Calculated properties

Na4ClF3 [Pm-3m] was studied in PET-OMat-S (machine-learned potential) (remark: doubtful: the cell and its end members may not have kept one structure), where its energy of mixing from NaCl and NaF in the Fm-3m structure equals 112.4 meV/atom.
Within PBE, W3Mo2 [R-3m] is found to have a density of states within about 0.2 eV of the Fermi level of 0.490 states/eV per atom.
As measured, CaMgC2O6 (R-3) at ambient pressure has a highest zone-centre phonon of 1441 cm⁻¹ (295 K, Raman). Within PET-OMAD-S (machine-learned potential), dolomite CaMgC2O6 [R-3] (at 4 GPa) (remark: without LO-TO splitting) is found to have a highest zone-center phonon of 1448 cm-1.
In the lab, BeSe (zincblende, F-43m) at ambient pressure shows a smallest direct gap of 5.5 eV (direct gap at zone centre). zinc-blende BeSe [F-43m] (at 4 GPa) was studied in HSE06+D3(BJ), where its calculated smallest direct gap equals 5.915 eV.
Measurements on BP (F-43m) find a shear modulus of 157 GPa (polycrystal, derived from nanoindentation modulus and X-ray bulk modulus) and a Young's modulus of 324 GPa. Within PBEsol, wurtzite BP [P63mc] is found to have a shear modulus (Hill average) of 163.7 GPa, a Young's modulus (Hill average) of 371.8 GPa, an elastic constant C11 of 412.7 GPa, an elastic constant C12 of 63.33 GPa and an elastic constant C13 of 28.20 GPa.
NaTlS2 [R-3m] was studied in r²SCAN+rVV10, where its formation energy equals -0.7 eV/atom.
As measured, CsI (Pm-3m) has a band gap of 6.2 eV. Within PBEsol, cesium iodide (CsI) [Fm-3m] is found to have a calculated band gap of 3.9 eV.
Ga2InP3 [P3m1] was studied in PBEsol, where its electron effective mass equals 0.09 m_e.
Experimentally, Si2N2O (Cmc21) has a = 8.891, b = 5.478, c = 4.83 Å (diffraction, on the paper's own axes). Experimentally, Si2N2O (sinoite, Cmc21) at ambient pressure has a density of 2.84 g/cm³ (calculated from X-ray cell). Within PBEsol, sinoite (disilicon dinitride oxide) (at 4 GPa) is found to have a lattice constant a of 8.847 Å, a lattice constant b of 5.442 Å, a lattice constant c of 4.817 Å, a density of 2.869 g/cm³, a mean distance to the nearest neighbour of 1.664 Å and a shortest distance from O to its first shell of neighbours of 1.629 Å.
Within TPSS, zinc-blende AlP [F-43m] (+1.5% biaxial strain in the (001) plane) (remark: doubtful: the result may have an error that comes from the set-up or the analysis) is found to have an electron effective mass of 0.34 m_e.
Measurements on unstrained KTaO3 (Pm-3m) find a smallest direct gap of 4.35 eV (single crystal, spectroscopic ellipsometry). Within SCAN, potassium tantalate (KTaO3) [Pm-3m] ((001) biaxial strain, ε = -0.75%) is found to have a calculated smallest direct gap of 3.194 eV.
ScAlN2 [P-4m2] (+1% biaxial strain in the (001) plane) was studied in HSE03, where its calculated smallest direct gap equals 3.954 eV.